Calculated properties

Within DFT-r2SCAN, SiO₂ in I4₁/amd, No. 141 (+1% uniaxial deformation along [100], cell otherwise fixed) is found to have an E_strain of 0.996 meV/atom and a uniaxial normal stress (compression negative) of 1.600 GPa. Within DFT-PBEsol, rutile NiF2 in P42/mnm (remark: not the ground state) is found to have a volume of 11.0 A^3/atom. In the lab, it shows a volume of 11.12 Å³/atom (diffraction). Within MVS, Ba₅Sb₂OTe in P4/mmm, No. 123 (lattice parameters set to Ba₅Sb₂OSe values) is found to have a harmonic average of the effective mass of holes over crystal directions of 0.317 mₑ. Within PET-OMat-S (machine-learned potential), Mn3Fe6Ni4Pt2 in P-1 is found to have a volume of 11.7 A^3/atom. ordered AlP₀.₂As₀.₈ in R3̄m, No. 166 (uniaxial strain ε = +3.6% along [0001]) was studied in DFT-PBEsol, where its volume equals 17.9 A^3/atom. Within HSEsol, MnScCl₅ in C2/c, No. 15 (udud magnetic order) (remark: doubtful: the step to a band edge, which was taken from another method's bands, may not hold here) is found to have a theoretical energy band gap of 4.44 eV. Rb2SrSn2S4 in C2/m (+1% biaxial strain in the (001) plane) was studied in DFT-r2SCAN, where its E_strain equals 0.867 meV/atom and its average in-plane stress (σxx + σyy)/2 (tensile > 0) equals 0.493 GPa. Within DFT-r2SCAN, Ir₆WTa in P6̄m2, No. 187 (-2% equibiaxial strain in (0001)) is found to have a near-Fermi-level density of states (DOS, window half-width ≈ 0.2 eV) of 0.452 states/eV per atom, an E_strain of 29.01 meV/atom and an average in-plane stress (σxx + σyy)/2 (tensile > 0) of -16.25 GPa. Within DFT (LDA), C₈H₆Br₄ in P1̄, No. 2 (under an applied pressure of 6 GPa) is found to have a volume of 10.8 A^3/atom. As measured, C8H6Br4 (P-1) at ambient pressure has a volume of 14.70 Å³/atom (100 K, diffraction). Within HISS, ZnTa₃N in Cmcm, No. 63 is found to have a volume of 14.0 A^3/atom. Al₂Ni₄TiSc in P6̄m2, No. 187 was studied in DFT-HSE06, where its elastic tensor component C33 equals 202.4 GPa, its elastic tensor component C44 equals 23.01 GPa, its Poisson's ratio (Voigt–Reuss–Hill average) equals 0.372, its speed of sound (longitudinal, polycrystalline) equals 5.840 km s⁻¹, its transverse acoustic velocity vT in polycrystalline form equals 2.634 km s⁻¹ and its θD from elastic constants equals 369.6 K. Ni₄Ru₅Nb₃ in Pmmm, No. 47 was studied in DFT-HSE06, where its volume equals 13.2 A^3/atom.